Simulation summary

compound	space group	case	theory	remark	result	experiment
RbLiFe2O4 (rubidium lithium iron oxide)	P1	-	r2SCAN+U	-	volume per atom 15 Å³/atom	-
LiCu2O2 (lithium copper oxide)	Pnma	-	r2SCAN+U	-	volume per atom 10 Å³/atom	-
KNbMoO6 (potassium niobium molybdenum oxide)	P4bm	(1 0 0) slab	r2SCAN+rVV10	-	surface energy γ 0.8 J/m2	-
Ag2ZnSb (silver zinc antimonide)	C2/m	-	r2SCAN+rVV10	-	net magnetization 0.0 μB per atom	-
ScZrTa3C5	I4mm	-	r²SCAN	-	ΔEf -0.8 eV atom⁻¹	-
La2Mn2ThP2O4	I4/mmm	(1 1 6) slab	r²SCAN	-	surface energy γ 1.3 J/m2	-
CaZr5C3 (calcium zirconium carbide)	P3m1	-	r²SCAN	the magnetic order is undecided	largest local moment 0.15 μB; saturation magnetic polarisation Js 0.02 T; absolute DOS spin polarization at EF 28 %; lowest energy among non-FM spin configurations, referenced to FM 0.0 meV per magnetic atom	-
MgAl2SiO6	Pbca	-	r²SCAN	-	net magnetization 0.0 μB per atom	-
orthorhombic BeSiN2	-	-	AFQMC on the volume (against r2SCAN)	-	relative change in cell volume on going from DFT to auxiliary-field QMC 0.4 %	-
Cu3Cd2Mn3Tc8O24	Pm-3	-	r2SCAN+U	-	ρ_calc 6.71 g/cm3; decomposition energy ΔEd (compound minus competing phases) 60 meV/atom	-
MnSi2Bi	P2/m	-	r2SCAN+rVV10	-	volume per atom 17 Å³/atom	-
ZrSe2	Pmmn	-	r2SCAN+rVV10	-	ΔEf -1.4 eV atom⁻¹	-
Eu3Dy2Si3 (europium dysprosium silicide)	P4/mbm	-	r²SCAN	-	ρ_calc 6.82 g/cm3; decomposition energy ΔEd (compound minus competing phases) 30 meV/atom; N(EF) 0.46 per eV per atom	-
MoBO3	R-3c	-	r²SCAN	-	energy gain of the most stable altermagnetic configuration over the lowest non-altermagnetic one -0.8 meV per magnetic atom	-
Mn5Ir2Ga	P-4m2	-	r²SCAN	-	ΔEf -0.4 eV atom⁻¹	-
Fe3Ga2Ge (iron gallium germanide)	P6/mmm	-	r²SCAN	-	ρ_calc 7.16 g/cm3; decomposition energy ΔEd (compound minus competing phases) 2 meV/atom; E_coh per atom 4.02 eV atom⁻¹; N(EF) 0.41 per eV per atom	-
CuTiO2	Cmcm	-	r2SCAN+U	-	ΔEf -2.3 eV atom⁻¹	-
NiSc2Se5 (nickel scandium selenide)	Cm	-	r2SCAN+rVV10	the magnetic order is undecided	largest local moment 0.61 μB; saturation magnetic polarisation Js 0.02 T; absolute DOS spin polarization at EF 30 %; lowest energy among non-FM spin configurations, referenced to FM 0.0 meV per magnetic atom	-
Zr2P4O11F6	C2/m	-	HSE06	-	calculated minimum vertical gap between the valence and conduction bands 6.16 eV	-
Zn2V2O7 (zinc vanadium oxide)	P-1	wavelength: 589	HSE06 with independent particles, at long wavelengths	-	static refractive index (HSE06, independent-particle approximation) 2.08; long-wavelength birefringence in the independent-particle approximation with HSE06 bands 0.121	-
SnN2O6	P2_1/m	-	r2SCAN+rVV10	-	net magnetization 0.0 μB per atom	-
Bi2NiMnO6 (bismuth nickel manganese oxide)	R3	-	r2SCAN+U	-	net magnetization 0.5 μB per atom	Bi2NiMnO6 (monoclinic double perovskite, C2): saturation moment per atom 0.41 μB (ceramic, 5 K, magnetic hysteresis loop)
Cu2HgRuSe4	P2/m	-	r2SCAN+rVV10	-	ρ_calc 7.92 g/cm3; decomposition energy ΔEd (compound minus competing phases) 147 meV/atom; E_coh per atom 3.49 eV atom⁻¹; N(EF) 0.23 per eV per atom	-
K4CdO3 (potassium cadmium oxide)	Imm2	(0 1 1) slab	r2SCAN+rVV10	may be polar	surface energy γ 0.4 J/m2	-
SrIr5Ge3 (strontium iridium germanide)	P4/nmm	-	r²SCAN	-	ΔEf -0.3 eV atom⁻¹	-
RaTl2GePo4	P-42_1c	-	r²SCAN	-	volume per atom 39 Å³/atom	-
BaAgSb (barium silver antimonide)	P-62m	-	r2SCAN+rVV10	-	volume per atom 30 Å³/atom	BaAgSb (P63/mmc): volume 30.99 Å³/atom (diffraction)
AgAuRu2Se5 (silver gold ruthenium selenide)	Pca2_1	-	r2SCAN+rVV10	-	ΔEf -0.3 eV atom⁻¹	-
ordered Mg0.5Zn2.5Ir	P4/mmm	-	r²SCAN	-	shear modulus G 57 GPa	-
La2FeTe4 (lanthanum iron telluride)	Immm	-	r2SCAN+rVV10	-	largest local moment 2.86 μB; absolute DOS spin polarization at EF 29 %	-
AsF3	R3m	-	r2SCAN+rVV10	-	ρ_calc 3.42 g/cm3; E_coh per atom 3.69 eV atom⁻¹	-
intermetallic V2Mn3Ga	P-3m1	-	r²SCAN	-	net magnetization 0.7 μB per atom	-